DFT results

We ran hybrid DFT (HSE06) on neutral antisite Ga on the Al sublattice ($\mathrm{Ga_{Al}}$) (next to 4 N) in Ga$_4$Al$_2$N$_5$P (space group Cm, monoclinic) (supercell of 36 atoms) and found that its theoretical max. energy gap near E$_F$ is 0.922 eV and its theoretical HOMO-LUMO energy gap ΔE$_{HL}$ is 0.922 eV.
When P at the N position ($\mathrm{P_{N}}$) (5-fold site) in Ca$_7$Mg$_2$N$_6$ (space group C2/m, monoclinic) (substitution level 1/12) is calculated with DFT (PBEsol), the theoretical max. energy gap near E$_F$ is 1.253 eV and the theoretical HOMO-LUMO energy gap ΔE$_{HL}$ is 1.253 eV.
We ran DSH on NbCoGe (space group F$\bar{4}$3m, cubic) and found that its theoretical max. energy gap near E$_F$ is 1.277 eV and its theoretical HOMO-LUMO energy gap ΔE$_{HL}$ is 1.277 eV.
We ran DFT (r2SCAN) on the neutral Te self-interstitial ($\mathrm{Te_{i}}$) in Mg$_2$CdHgTe$_4$ (space group I$\bar{4}$, tetragonal) (supercell of 32 atoms) and found that its theoretical max. energy gap near E$_F$ is 0.941 eV and its theoretical HOMO-LUMO energy gap ΔE$_{HL}$ is 0.941 eV.
When Hg substituting for Cu in chalcopyrite CuInSe2 (space group I-42d) (1 in 8) is calculated with hybrid DFT (HSE06), the theoretical max. energy gap near E$_F$ is 0.542 eV and the theoretical HOMO-LUMO energy gap ΔE$_{HL}$ is 0.000 eV. In the lab, undoped CuInSe2 (chalcopyrite, I-42d) shows a band gap of 1.04 eV (300 K).
When Hf at the Al position ($\mathrm{Hf_{Al}}$) in AlN (aluminum nitride) (space group F$\bar{4}$3m, cubic) (doped with 6.25% hafnium) is calculated with TPSSh, the theoretical max. energy gap near E$_F$ is 3.772 eV and the theoretical HOMO-LUMO energy gap ΔE$_{HL}$ is 0.000 eV. As measured, undoped AlN (zincblende, F-43m) has a band gap of 5.34 eV.
We ran PBEsol+D3(BJ) on B$_3$Si (space group C2/m, monoclinic) and found that its theoretical max. energy gap near E$_F$ is 1.380 eV and its theoretical HOMO-LUMO energy gap ΔE$_{HL}$ is 1.380 eV. As measured, B3Si (Imma) has a band gap of 2.0 eV (diffuse reflectance).
We ran DD-RSH-CAM on Cl at the O position ($\mathrm{Cl_{O}}$) in AgNCO (space group P2$_1$/m, monoclinic) (substitution level 1/8) and found that its theoretical max. energy gap near E$_F$ is 3.170 eV, its theoretical HOMO-LUMO energy gap ΔE$_{HL}$ is 1.411 eV, its M$_{tot}$ per cell is 1 μ_B and its largest single-site spin moment (m$_{max}$) is 0.281 μ_B.
When Cl at the Se position ($\mathrm{Cl_{Se}}$) in PbSe$_2$ (lead diselenide) (space group Pa$\bar{3}$, cubic) (substitution level 1/16) is calculated with SCAN+rVV10, the theoretical max. energy gap near E$_F$ is 0.698 eV and the theoretical HOMO-LUMO energy gap ΔE$_{HL}$ is 0.000 eV.
When Ag$_6$TaNbTe$_8$ (space group P$\bar{4}$m2, tetragonal) is calculated with hybrid DFT (HSE06), the theoretical max. energy gap near E$_F$ is 1.825 eV and the theoretical HOMO-LUMO energy gap ΔE$_{HL}$ is 1.825 eV.
When Ti at the Rh position ($\mathrm{Ti_{Rh}}$) in Mg$_2$RhBiO$_6$ (space group R3, rhombohedral) (substitution level 1/4) is calculated with hybrid DFT (HSE06), the theoretical max. energy gap near E$_F$ is 1.632 eV and the theoretical HOMO-LUMO energy gap ΔE$_{HL}$ is 0.000 eV.
When a neutral O monovacancy ($\mathrm{V_{O}}$) in Ba$_2$AlTaO$_6$ (barium aluminum tantalate) (space group Fm$\bar{3}$m, cubic) (supercell of 40 atoms) is calculated with r²SCANh, the theoretical max. energy gap near E$_F$ is 3.028 eV and the theoretical HOMO-LUMO energy gap ΔE$_{HL}$ is 1.617 eV.
When Hg substituting for In in InCuFe2Se4 (space group I-42m) (1 in 4) is calculated with PBE0 (remark: doubtful: the run may have ended in a false, metastable or unconverged electronic or spin state), the theoretical max. energy gap near E$_F$ is 1.519 eV and the theoretical HOMO-LUMO energy gap ΔE$_{HL}$ is 0.000 eV.
We ran PBE0 on a neutral Ga-on-Al antisite (site 1 of 4) in Ga2Al4P3As3 (space group Pmm2) (24-atom cell) and found that its theoretical max. energy gap near E$_F$ is 2.596 eV and its theoretical HOMO-LUMO energy gap ΔE$_{HL}$ is 2.596 eV.
When Na substituting for Sn in stannite Cu2CdSnS4 (space group I-42m) (1 in 4) is calculated with r²SCANh (remark: doubtful: the moment doesn't fit the electron count, so bands are partly filled on this k-mesh), the theoretical max. energy gap near E$_F$ is 0.620 eV, the theoretical HOMO-LUMO energy gap ΔE$_{HL}$ is 0.000 eV, the M$_{tot}$ per cell is 0.750 μ_B and the largest single-site spin moment (m$_{max}$) is 0.064 μ_B. As measured, undoped Cu2CdSnS4 (I-42m) has a band gap of 1.41 eV.
We ran DFT (r2SCAN) on Rb$_2$PoBr$_6$ (space group I4/m, tetragonal) and found that its theoretical max. energy gap near E$_F$ is 2.951 eV and its theoretical HOMO-LUMO energy gap ΔE$_{HL}$ is 2.951 eV.
When CaZrV2O8 (space group I-4m2) is calculated with HISS, the theoretical max. energy gap near E$_F$ is 4.854 eV and the theoretical HOMO-LUMO energy gap ΔE$_{HL}$ is 4.854 eV.
We ran HISS on PtCl2Br2 (space group P-1) and found that its theoretical max. energy gap near E$_F$ is 2.053 eV and its theoretical HOMO-LUMO energy gap ΔE$_{HL}$ is 2.053 eV.
When stibioclaudetite (SbAsO$_3$) (space group P2$_1$/c, monoclinic) is calculated with M08-HX, the theoretical max. energy gap near E$_F$ is 7.134 eV and the theoretical HOMO-LUMO energy gap ΔE$_{HL}$ is 7.134 eV.
When In at the Si position ($\mathrm{In_{Si}}$) in wurtz-kesterite Ag$_2$FeSiS$_4$ (substitution level 1/4) is calculated with PBE0 (remark: doubtful), the theoretical max. energy gap near E$_F$ is 2.204 eV.
When Ag at the Mg position ($\mathrm{Ag_{Mg}}$) in MgAl$_2$GeO$_6$ (space group C2/c, monoclinic) (substitution level 1/4) is calculated with hybrid DFT (HSE06), the theoretical max. energy gap near E$_F$ is 3.056 eV, the theoretical HOMO-LUMO energy gap ΔE$_{HL}$ is 1.584 eV, the M$_{tot}$ per cell is 1 μ_B and the largest single-site spin moment (m$_{max}$) is 0.516 μ_B.
When Cr at the Ni position ($\mathrm{Cr_{Ni}}$) in spinel nickel germanate (substitution level 1/8) is calculated with hybrid DFT (HSE06) (remark: doubtful: the moment doesn't fit the electron count, so bands are partly filled on this k-mesh), the theoretical max. energy gap near E$_F$ is 2.945 eV, the theoretical HOMO-LUMO energy gap ΔE$_{HL}$ is 0.000 eV, the M$_{tot}$ per cell is 17.25 μ_B and the largest single-site spin moment (m$_{max}$) is 3.241 μ_B.
We ran hybrid DFT (HSE06) on a neutral Ga interstitial in Ga2AlNP2 (space group Cm) (36-atom cell) and found that its theoretical max. energy gap near E$_F$ is 0.390 eV and its theoretical HOMO-LUMO energy gap ΔE$_{HL}$ is 0.000 eV.
We ran PBE0 on ordered Ta$_{1.5}$Nb$_{0.5}$O$_5$ (space group Cm, monoclinic) and found that its theoretical max. energy gap near E$_F$ is 3.805 eV and its theoretical HOMO-LUMO energy gap ΔE$_{HL}$ is 3.805 eV.